## PbO-type FeTe
LDA results
density of states within about 0.2 eV of the Fermi level: 0.845 states/eV per atom
mean Fermi velocity: 2.649 10⁵ m/s
spin polarisation near the Fermi level: -1.50 %
largest spin moment on one atom: 1.877 μB
experiment: ordered moment 2.3 μB (for Fe, approximate)

## Bi2FeAlO6 (P4/mmm), at 8 GPa
PBEsol+U results
calculated band gap: 0.0 eV

## MnS (P6_3/mmc, #194), -3.6% axial strain along [0001] at fixed cross-section
PET-OMat-S (machine-learned potential) results
energy relative to the unstrained cell: 7.093 meV/atom
uniaxial stress, positive in tension: -5.245 GPa

## MnFePtNi (Pmm2, #25)
PBE results
remark: doubtful
magnetic moment: 0.0 μB per atom

## CoNiAl (F-43m, #216)
LAK results
magnetic moment: 0.7 μB per atom

## LiGa2As2 (Cmmm, #65)
PBEsol results
remark: doubtful
density of states within about 0.2 eV of the Fermi level: 0.411 states/eV per atom

## Ba2Ca3Co2Sb6 (Pbam, #55)
PBE results
formation energy: -0.6 eV per atom

## LaAlO3 (P3m1)
r2SCAN results
calculated band gap: 3.1 eV
experiment: LaAlO3 (perovskite): band gap 5.6 eV (d-state bandgap)

## In2AsBr (P-6m2, #187)
rev-vdW-DF2 results
volume: 37 Å³ per atom

## HfSi3O8 (P2/m, #10)
r2SCAN+D3(BJ)-ATM results
bulk modulus: 290 GPa

## Si3C5 (P-43m, #215), -2.25% (001) biaxial strain, out-of-plane dimension fixed
WC results
energy relative to the unstrained cell: 20.20 meV/atom
mean in-plane stress, positive in tension: -15.06 GPa

## InGaN2 (P3m1, #156), in the InAlN2 lattice
HSEsol results
calculated smallest direct gap: 1.541 eV
experiment: In0.5Ga0.5N (alloy, wurtzite, P63mc): band gap 1.75 eV (film, 295 K, optical absorption)

## MoSi4C5 (P3m1, #156), +3% axial strain along [0001] at fixed cross-section
PW91 results
density of states within about 0.2 eV of the Fermi level: 0.186 states/eV per atom

## CuZn2ScSe4 (I-42m)
LDA results
lowest optical phonon at the zone centre (negative if imaginary): 64.24 cm⁻¹

## Bi2O2Se (I4/mmm, #139), uniaxial [001] strain of +4.5%
MACE-MPA-0+D3(BJ) (machine-learned potential) results
remark: without LO-TO splitting
highest zone-center phonon: 439 cm⁻¹

## InGaAl2N4 (Cm, #8), uniaxial [010] strain of +1.2%
PBEsol results
lowest optical phonon at the zone centre (negative if imaginary): 117.8 cm⁻¹
mean electronic relative permittivity: 5.631
long-wavelength refractive index (mean over directions): 2.373

## CuGaO2 (P3m1, #156)
PBEsol results
density: 5.792 g/cm³
mean distance to the nearest neighbour: 1.898 Å
lattice constant a: 3.179 Å
lattice constant c: 5.415 Å
mean distance from the Ga site to its 4 nearest neighbours: 1.919 Å
experiment: CuGaO2 (R-3m): density 6.034 g/cm³ (X-ray)

## KCaCrF6 (P321)
PBE+U results
lattice constant a: 9.688 Å
lattice constant c: 5.330 Å

## CuSnP2 (I-42d)
MACE-MPA-0 (machine-learned potential) results
shear modulus (Hill average): 23.03 GPa
Young's modulus (Hill average): 61.49 GPa
elastic constant C11: 80.06 GPa
elastic constant C12: 52.64 GPa
elastic constant C13: 51.58 GPa
elastic constant C33: 88.98 GPa

## Ga3AlAs4 (Pm, #6), biaxial ε∥ = -1%, (001) plane
PBEsol results
longest distance from As to its first shell of neighbours: 2.471 Å
strain normal to the (001) plane: 0.453 %

## FeCoNi (I4mm, #107), 16 GPa
PBE results
volume: 10 Å³ per atom

## HfTaSi2 (Cmmm, #65)
r2SCAN results
density of states within about 0.2 eV of the Fermi level: 0.441 states/eV per atom
mean Fermi velocity: 5.602 10⁵ m/s

## L12 Fe3Al (Pm-3m), spins ferromagnetic
PBEsol results
magnetic moment: 1.7 μB per atom
experiment: Fe3Al (Fm-3m): saturation moment per atom 1.3 μB

## ilmenite-type MgSiO3, uniaxial [0001] strain of -2%
PBEsol results
energy relative to the unstrained cell: 3.664 meV/atom
uniaxial stress, positive in tension: -6.722 GPa

## GeSi9 (R3m, #160)
PET-MAD-S 1.6 (machine-learned potential) results
volume: 20 Å³ per atom

## Ga2InP3 (P3m1, #156), biaxial ε∥ = -1.5%, (0001) plane
PBEsol results
hole mass (harmonic mean over directions): 0.212 m_e

## Li6S2HI (C2)
HSEsol results
calculated band gap: 3.9 eV

## Sr3Hf3Al16 (C2/m, #12), biaxial ε∥ = -1%, (001) plane
PBE results
density of states within about 0.4 eV of the Fermi level: 0.391 states/eV per atom
mean in-plane stress, positive in tension: -1.441 GPa

## Nb2AsP (Imm2, #44), uniaxial [010] strain of +1.5%
PBEsol results
volume: 16 Å³ per atom

## WMoO6 (Pmma), +3.6% shear strain between [100] and [001]
HSE06@PBE results
calculated band gap: 1.8 eV

## Ge7Si3 (R3m, #160), biaxial ε∥ = -3%, (0001) plane
GFN1-xTB (tight binding) results
energy relative to the unstrained cell: 21.17 meV/atom
mean in-plane stress, positive in tension: -4.935 GPa

## SiO2 (I4/mmm, #139), uniaxial [100] strain of -2%
PET-OMAD-S (machine-learned potential) results
volume: 18 Å³ per atom
experiment: unstrained SiO2 (P3121): volume 12.58 Å³/atom (diffraction)